Simulation summary

With HISS, we obtain for the (001) surface of LiBeN (space group P21/c) (4.7 Å film) a calculated energy gap of 2.61 eV. Calculations on a neutral Zr vacancy (site 2 of 2) in ScHfZr6 (space group P-6m2) (24-atom cell) with HSE06 yield a mean density of states in a window of roughly ±0.4 eV centred on EF of 0.728 states/eV per atom. With BEEF-vdW, we obtain for a neutral Cu vacancy (site 2 of 2) in CaPd6Cu6 (space group C2/m) (26-atom cell) a mean density of states in a window of roughly ±0.4 eV centred on EF of 0.426 states/eV per atom. With vdW-DF-C09, we obtain for neutral interstitial hydrogen (Hᵢ) in ordered Ga₀.₅Al₀.₅P₀.₂₅As₀.₇₅ (space group #25) (32-atom cell) a total magnetic moment per cell of 0.918 μ_B and a largest atomic spin magnetic moment of 0.252 μ_B. Calculations on the (11-20) surface of FePtPdNi (space group R3m) (6.7 Å film) with PBEsol yield a mean density of states in a window of roughly ±0.2 eV centred on EF of 1.254 states/eV per atom, a spin polarization around the Fermi energy of -60.10 % and a largest atomic spin magnetic moment of 3.114 μ_B. Calculations on CuTaGe (space group #62) with PBEsol yield a frequency of the lowest Γ-point optical mode (negative values denote imaginary frequencies) of 55.67 cm^-1. With HSE06, we obtain for a BiCuBaTe₃(010) slab (space group #11) (13.2 Å film) an IP of 4.84 eV. Calculations on In₂NSb (space group #26) with r2SCAN yield a volume per atom of 23.9 Å³ per atom. Calculations on Al4N2PAs (space group R3m) with LAK yield a mean density of states in a window of roughly ±0.4 eV centred on EF of 0.063 states/eV per atom. Calculations on the (10-10) surface of K2AgVCl6 (space group P-3m1) (17.8 Å film) with HSE06 yield an E_vac − E_CBM of 3.71 eV. Calculations on an InCuPd₂(100) slab (space group #139) (8.1 Å film) with r2SCAN yield a nearest-neighbor distance averaged over all atoms of 2.677 Å, a z_max − z_min of the slab's atomic positions of 6.394 Å and a minimum nearest-neighbour distance of 2.660 Å. With HISS, we obtain for Ta3Nb5As3P5 (space group Cm) a mean density of states in a window of roughly ±0.4 eV centred on EF of 0.126 states/eV per atom. Calculations on Co₂LuGe₂ (space group #139) with r2SCAN+SOC yield a mean density of states in a window of roughly ±0.4 eV centred on EF of 0.549 states/eV per atom. With HSEsol, we obtain for Co₂LaGeN (space group #63) (remark: doubtful) a volume per atom of 14.7 Å³ per atom. Calculations on the (010) surface of Sb4SeTe5 (space group Imm2) (12.3 Å film) with MACE-MPA-0 (machine-learned potential) (remark: doubtful: the cells may differ in a second way, such as a distortion that only some of them made, so their differences needn't come from the stated change) yield a surface energy per unit area of -0.07 J/m2. Calculations on AgCo (space group #164) with PBEsol yield a mean density of states in a window of roughly ±0.2 eV centred on EF of 0.579 states/eV per atom, a mean magnitude of the group velocity on the Fermi surface of 4.807 10⁵ m/s, a spin polarization around the Fermi energy of -47.66 %, a Hill shear modulus of 55.82 GPa, a polycrystalline Young's modulus (Hill) of 149.6 GPa and an elastic stiffness c11 of 257.3 GPa. With PET-OMat-S (machine-learned potential), we obtain for ordered Zn₀.₂₅Cd₀.₇₅S₀.₂₅Te₀.₇₅ (space group #160) a S-wave velocity of the polycrystalline material of 1.697 km/s and a ΘD (elastic) of 178.7 K. Calculations on the (100) surface of PbHg4Se5 (space group Imm2) (8.8 Å film) with HSE06 yield an E_vac − E_CBM of 3.96 eV. Calculations on GaRhMn₂ (space group #216) with r2SCAN (remark: not the ground state) yield a mean density of states in a window of roughly ±0.4 eV centred on EF of 0.286 states/eV per atom, a spin polarization around the Fermi energy of 38.65 % and a largest atomic spin magnetic moment of 3.985 μ_B. With HSE03, we obtain for a neutral carbon vacancy (VC) (site 3 of 3) in ordered Hf₀.₆Ti₀.₄C (space group #71) (30-atom cell) a mean density of states in a window of roughly ±0.4 eV centred on EF of 0.138 states/eV per atom. With HSE06, we obtain for WCr (space group Pm-3m) a mean density of states in a window of roughly ±0.2 eV centred on EF of 0.255 states/eV per atom and a mean magnitude of the group velocity on the Fermi surface of 6.058 10⁵ m/s. With HSE06, we obtain for the (100) surface of BaIrGe (space group P4/nmm) (8.4 Å film) a calculated energy gap of 0.00 eV. With PBEsol, we obtain for the (11-20) surface of Ge3Si2C (space group P3m1) (9.3 Å film) a nearest-neighbor distance averaged over all atoms of 2.177 Å, a z_max − z_min of the slab's atomic positions of 8.645 Å and a minimum nearest-neighbour distance of 1.891 Å. Calculations on a Cu₄ScLa(101̄0) slab (space group #191) (7.3 Å film) with rev-vdW-DF2 (remark: doubtful: it includes the strain energy of another functional's geometry) yield a surface energy per unit area of 1.40 J/m2. With MACE-MPA-0 (machine-learned potential), we obtain for a rhenium-on-silicon substitution (ReSi) in Ta₂Si (space group #140) (1 in 8) a substitutional energy of 1.51 eV. Calculations on a PdTiGe(112̄0) slab (space group #186) (4.2 Å film) with TM (remark: doubtful: it includes the strain energy of another functional's geometry) yield a surface energy per unit area of 1.74 J/m2. With r2SCAN+rVV10, we obtain for a neutral zinc vacancy (VZn) in Zn₃Mg₄ (space group #148) (28-atom cell, Zn-rich) a defect formation energy of 0.42 eV. With HISS, we obtain for a tellurium-on-selenium substitution (TeSe) (next to 1 Cd and 3 Hg) in HgCd₂SSe₂ (space group #156) (1 in 8) a calculated widest DOS gap near the Fermi level EF of 1.120 eV and a calculated E_LUMO − E_HOMO of 1.120 eV. With PBEsol, we obtain for the (11-20) surface of Ta2CN (space group P-6m2) (7.4 Å film) a surface energy per unit area of 3.16 J/m2. With PBEsol, we obtain for a VTi₂Si₆(001) slab (space group #21) (19.4 Å film) a workfunction of 3.73 eV. With LDA+U, we obtain for Ni2Mo3O8 (space group P63mc) a largest atomic spin magnetic moment of 1.714 μ_B. When it is measured, the ordered moment is 1.1 μB (hexagonal, polar honeycomb M2Mo3O8 type, single crystal, for Ni, 2 K, single-crystal neutron diffraction). Calculations on a carbon-on-nitrogen substitution (CN) (next to 1 Ge, 1 Hf and 2 Si) in HfGe₃Si₂N₈ (space group #12) (1 in 16) with r2SCAN yield a substitutional energy of 3.30 eV.